Simulation summary

1. calcium peroxide (CaO<sub>2</sub>) (C2/c): r2SCAN atomic volume 12.7 Å^3/atom
2. BaYCuSe<sub>3</sub> (P2<sub>1</sub>/m): HSEsol atomic volume 26.3 Å^3/atom
3. bismuth tellurobromide (BiTeBr) (P3m1): r²SCAN+rVV10 atomic volume 35.1 Å^3/atom
4. TiNiP (P-62m): r2SCAN atomic volume 12.4 Å^3/atom
5. TlYF<sub>6</sub> (Amm2): optB86b-vdW atomic volume 12.1 Å^3/atom
6. Ti<sub>2</sub>OsIrCu (I4mm): PBE atomic volume 14.4 Å^3/atom
7. Li<sub>7</sub>Ce<sub>2</sub>Co<sub>2</sub> (Cmmm): r2SCAN atomic volume 20.8 Å^3/atom
8. Rh<sub>3</sub>CuGa<sub>2</sub> (P-3m1): PBE atomic volume 13.6 Å^3/atom
9. RaAg<sub>4</sub>Sn<sub>2</sub>Sb<sub>2</sub> (I4/mmm): r²SCAN+rVV10 atomic volume 25.3 Å^3/atom
10. iron(III) fluoride (FeF<sub>3</sub>) (Amm2): r²SCAN+U atomic volume 14.3 Å^3/atom; vs expt.: FeF3 (R-3c): volume 12.98 Å³/atom (diffraction)
11. monoclinic EuTaO₄ (europium tantalate) (P2/c): r2SCAN atomic volume 12.7 Å^3/atom
12. Ca<sub>2</sub>NiN<sub>2</sub> (I4/mmm): r²SCAN+rVV10 atomic volume 15.1 Å^3/atom; vs expt.: volume 15.56 Å³/atom (297 K, diffraction)
13. SrFe<sub>2</sub>Sb<sub>2</sub> (I4/mmm): r2SCAN atomic volume 24.3 Å^3/atom
14. WMoSi<sub>4</sub> (P4/mmm): r2SCAN atomic volume 13.4 Å^3/atom
15. Fe3O2(BO3) (P2/m): r2SCAN atomic volume 9.8 Å^3/atom; vs expt.: volume 9.95 Å³/atom (diffraction)
16. SrCr<sub>3</sub>O<sub>4</sub> (Pm-3n): r2SCAN atomic volume 11.9 Å^3/atom
17. HgAs<sub>2</sub> (C2/m): r²SCAN+rVV10 atomic volume 24.3 Å^3/atom
18. sodium hydrogen selenide (NaHSe) (P2<sub>1</sub>/m): r2SCAN atomic volume 19.3 Å^3/atom
19. Li<sub>6</sub>MgZrO<sub>6</sub> (R3): r2SCAN atomic volume 9.5 Å^3/atom
20. K<sub>2</sub>PdBr<sub>3</sub>F (Amm2): r²SCAN+rVV10 atomic volume 27.0 Å^3/atom
21. FrRbHfF<sub>6</sub> (R3): PBEsol atomic volume 23.5 Å^3/atom
22. RbAuSe (Cmcm): r²SCAN+rVV10 atomic volume 31.3 Å^3/atom; vs expt.: volume 31.76 Å³/atom (diffraction)
23. Ti(TeO3)2 (P21): r²SCAN+rVV10 atomic volume 13.9 Å^3/atom
24. KAsO3 (R-3): r2SCAN atomic volume 19.3 Å^3/atom; vs expt.: KAsO3 (P21/c): volume 17.39 Å³/atom (300 K, diffraction)
25. CaAu<sub>5</sub>Si (P4/mmm): r2SCAN atomic volume 18.9 Å^3/atom
26. Tl2NiMnCl6 (P4/mbm): r²SCAN+U atomic volume 23.9 Å^3/atom
27. cesium hexachloroniobate(V) (CsNbCl<sub>6</sub>) (P6<sub>3</sub>22): PBE atomic volume 47.7 Å^3/atom
28. Sr<sub>3</sub>Fe<sub>2</sub>TeO<sub>9</sub> (P-3c1): HSE06 atomic volume 12.3 Å^3/atom
29. Cs<sub>2</sub>MoBr<sub>6</sub> (Fm-3m): r²SCAN+U atomic volume 35.8 Å^3/atom
30. Cs4Au2(CN)Cl (R3m): r²SCAN+rVV10 atomic volume 32.4 Å^3/atom
31. KAu2BiP2 (C2/c): r²SCAN+rVV10 atomic volume 24.7 Å^3/atom
32. KNiO<sub>2</sub> (Cmcm): r²SCAN+rVV10 atomic volume 16.7 Å^3/atom